Computed values

DFT (PBEsol) run on trigonal diiron silicide (P-3m1, no. 164), (0001) plane strained biaxially by +0.5% finished: volume = 10.5 Å³ per atom
DFT-LDA run on rock-salt YSe (Fm-3m), at 3 GPa finished: volume = 21.7 Å³ per atom [measured: YSe (Fm-3m) at ambient pressure: volume = 23.19 Å³/atom (diffraction)]
GFN1-xTB (tight binding) run on rhombohedral Ga3Al2P4Sb (R3m, no. 160) finished: volume = 23.1 Å³ per atom
SevenNet-0 (machine-learned potential) run on monoclinic Ca-Co-Ni compound Ca2CoNi3 (C2/m, no. 12), uniaxially strained by +1.2% along [010] finished: volume = 15.5 Å³ per atom
PET-MAD-S 1.6 (machine-learned potential) run on tetragonal Ba2SeH2 (I4/mmm, no. 139) finished: volume = 24.2 Å³ per atom
DFT-LDA run on trigonal Pb3SSe2 (P-3m1, no. 164), (0001) plane strained biaxially by +1.5% finished: volume = 26.5 Å³ per atom
DFT (r2SCAN) run on VFe (P4/nmm) (remark: doubtful) finished: volume = 12.4 Å³ per atom [measured: VFe (Pm-3m): volume = 12.32 Å³/atom (diffraction)]
DFT-LDA run on α-GaAgO2 finished: volume = 11.7 Å³ per atom [measured: GaAgO2 (Pna21): volume = 13.59 Å³/atom (293 K, diffraction)]
DFT (PBEsol) run on orthorhombic Li5PS4Cl2 (Amm2, no. 38) finished: volume = 18.1 Å³ per atom
MACE-MPA-0 (machine-learned potential) run on rhombohedral indium gallium antimonide (In4GaSb5) (R-3m, no. 166) finished: volume = 27.7 Å³ per atom
DFT (PBEsol) run on trigonal sodium hexafluorostannate(IV) (P-31m, no. 162) finished: volume = 13.8 Å³ per atom
HSE06+D3 run on monoclinic AsNS2F6 (C2/m, no. 12) finished: volume = 16.4 Å³ per atom
N12 run on orthorhombic Pb2Sn2SeS3 (Cmmm, no. 65), uniaxially strained by -0.5% along [001] finished: volume = 25.7 Å³ per atom
PET-OMAD-S (machine-learned potential) run on MgCo2BiO6 (R3), -1% biaxial strain in the (0001) plane finished: volume = 9.9 Å³ per atom
PET-OMat-S (machine-learned potential) run on orthorhombic barium calcium manganese oxide (BaCaMnO4) (Fmm2, no. 42) finished: volume = 14.0 Å³ per atom
SevenNet-0 (machine-learned potential) run on tetragonal Pt-Ag-Ir compound PtAgIr6 (P4/mmm, no. 123) finished: volume = 15.0 Å³ per atom
PET-MAD-S 1.6+D3(BJ) (machine-learned potential) run on triclinic C18H4F4N4S4 (P-1, no. 2), under 4.5 GPa pressure finished: volume = 10.0 Å³ per atom [measured: C18H4F4N4S4 (P-1) at ambient pressure: volume = 12.15 Å³/atom (93 K, diffraction)]
DFT (r2SCAN) run on cubic cadmium nickel oxide (CdNi3O4) (Pm-3n, no. 223) finished: volume = 9.9 Å³ per atom
DFT (r2SCAN) run on tetragonal LiIn5S4Se4 (P-42m, no. 111) finished: volume = 26.9 Å³ per atom
DFT (PBEsol) run on fcc elemental silver, (110) plane strained biaxially by -0.75% finished: volume = 16.5 Å³ per atom [measured: unstrained Ag (Fm-3m): volume = 16.87 Å³/atom (diffraction)]
DFT (PBEsol) run on NiCu3Ru5 (Imm2), +1% biaxial strain in the (001) plane finished: volume = 12.6 Å³ per atom
DFT (r2SCAN) run on monoclinic Cu2SiSeS2 (Cc, no. 9) finished: volume = 18.4 Å³ per atom
hybrid DFT (HSE06) run on LiNbO3-type MgTiO3 (R3c), +1.5% uniaxial strain along [1-100] finished: volume = 10.2 Å³ per atom [measured: unstrained MgTiO3 (R-3): volume = 10.26 Å³/atom (diffraction)]
r2SCAN+D3(BJ) run on hexagonal molybdenum rhenium sulfide (Mo3ReS8) (P-6m2, no. 187) finished: volume = 17.8 Å³ per atom